Computed values

With DFT (PBE), we obtain for rock-salt InAs (space group Fm-3m) a volume of 23.8 Å³/atom. Experiment gives InAs (F-43m) a volume of 27.79 Å³/atom (diffraction).